At the TPSS level, ordered CaAs$_{2.5}$P$_{0.5}$ (space group Cm) shows a N(E) within ~0.4 eV of E$_{F}$ of 0.092 states/eV per atom.
At the GGA-PBEsol level, an Ag-on-Co substitution (Ag$_{\mathrm{Co}}$) in CaF2-type cobalt disilicide (substituted fraction x = 1/8) shows a N(E) within ~0.4 eV of E$_{F}$ of 0.300 states/eV per atom.
According to MS2, Ga substituting for Al (14-fold site) in Ni3CuAl4 (space group R-3m) (25% Ga) has a N(E) within ~0.4 eV of E$_{F}$ of 0.329 states/eV per atom.
At the GGA-PBEsol level, NiCo$_{3}$Si$_{8}$ (space group Cmmm) shows a N(E) within ~0.4 eV of E$_{F}$ of 0.255 states/eV per atom.
According to GGA-PBEsol, HfTiCu$_{2}$Si$_{4}$ (space group P4mm) (remark: doubtful) has a N(E) within ~0.4 eV of E$_{F}$ of 0.371 states/eV per atom.
At the MS2 level, ZrTaVSi6 (space group P2) shows a N(E) within ~0.4 eV of E$_{F}$ of 0.289 states/eV per atom.
At the GGA-PBE level, a platinum-for-ruthenium substitution (Pt_Ru) in Ru2Cl3Br3 (space group Amm2) (1 in 8) (remark: doubtful) shows a N(E) within ~0.4 eV of E$_{F}$ of 0.617 states/eV per atom.
According to rev-vdW-DF2, a neutral missing N atom (v$_{\mathrm{N}}$) (site 2 of 4) in ordered Hf$_{0.5}$Ti$_{0.5}$N (space group P2/m) (cell size N$_{atoms}$ = 24) has a N(E) within ~0.4 eV of E$_{F}$ of 0.385 states/eV per atom.
According to LAK, a neutral missing S atom (v$_{\mathrm{S}}$) (next to 3 Mo) in ZrMoS$_{4}$ (space group P$\bar{6}$m2) (cell size N$_{atoms}$ = 24) (remark: doubtful) has a N(E) within ~0.4 eV of E$_{F}$ of 0.293 states/eV per atom.
According to GGA-PBE, a neutral W-on-Ti antisite in TiW2CN2 (space group P-6m2) (24-atom cell) has a N(E) within ~0.4 eV of E$_{F}$ of 0.152 states/eV per atom.
At the GGA-PBE level, C substituting for P in MoP (space group P3m1) (1 in 18) shows a N(E) within ~0.4 eV of E$_{F}$ of 0.427 states/eV per atom.
According to GGA-PBE, a neutral missing C atom (v$_{\mathrm{C}}$) (next to 5 Ta and 1 Zr) in ZrTa$_{3}$C$_{4}$ (space group P2$_{1}$/m) (cell size N$_{atoms}$ = 32) has a N(E) within ~0.4 eV of E$_{F}$ of 0.317 states/eV per atom.
According to GGA-PBEsol, a Sb-on-Sn substitution (Sb$_{\mathrm{Sn}}$) (site 1 of 2) in epsilon-AuSn$_{2}$ (substituted fraction x = 1/16) (remark: doubtful: the average over energy may be far from the value at the Fermi level itself, and can even change the other way) has a N(E) within ~0.4 eV of E$_{F}$ of 0.348 states/eV per atom.
According to rVV10, AuP2I (space group Pmma) has a N(E) within ~0.4 eV of E$_{F}$ of 0.511 states/eV per atom.
At the GGA-PBEsol level, ZrTaSiGe (space group Pmmm) shows a N(E) within ~0.4 eV of E$_{F}$ of 0.505 states/eV per atom.
According to r2SCAN meta-GGA, neutral Sr on the K site (Sr$_{\mathrm{K}}$) in KSrNbPO$_{6}$ (space group F$\bar{4}$3m) (cell size N$_{atoms}$ = 40) has a N(E) within ~0.4 eV of E$_{F}$ of 0.454 states/eV per atom.
At the MS2 level, HfTiSi$_{2}$Ge$_{2}$ (space group P2) shows a N(E) within ~0.4 eV of E$_{F}$ of 0.334 states/eV per atom.
According to r2SCAN meta-GGA, a neutral Ni vacancy (11-fold site) in PtNi3Si4 (space group Amm2) (32-atom cell) has a N(E) within ~0.4 eV of E$_{F}$ of 0.275 states/eV per atom.
According to r2SCAN meta-GGA, NbMnP (space group Pnma) has a N(E) within ~0.4 eV of E$_{F}$ of 0.663 states/eV per atom, a spin polarization ratio near the Fermi energy of -2.83 % and a largest local spin magnetic moment μ$_{spin}$ of 2.220 μ_B. In experiments on it, the ordered moment is 1.2 μB (for Mn).
At the GGA-PBEsol level, Zr$_{2}$CSn MAX phase shows a N(E) within ~0.4 eV of E$_{F}$ of 0.391 states/eV per atom.
At the GGA-PBEsol level, a vanadium-on-Re substitution (next to 3 As, 3 Re and 3 S) in Re$_{4}$As$_{6}$S$_{3}$ (space group R3m) (substituted fraction x = 1/8) shows a N(E) within ~0.4 eV of E$_{F}$ of 0.297 states/eV per atom.
At the vdW-DF-cx level, a Pb-on-Ga substitution (Pb$_{\mathrm{Ga}}$) in B2 NiGa (substituted fraction x = 1/16) shows a N(E) within ~0.4 eV of E$_{F}$ of 0.490 states/eV per atom.
At the GGA-PBEsol level, neutral Mg on the Sc site (Mg$_{\mathrm{Sc}}$) in B2 MgSc (cell size N$_{atoms}$ = 32) shows a N(E) within ~0.4 eV of E$_{F}$ of 1.073 states/eV per atom.
According to DFT-LDA, NaSn$_{2}$ (space group C2/m) has a N(E) within ~0.4 eV of E$_{F}$ of 0.181 states/eV per atom.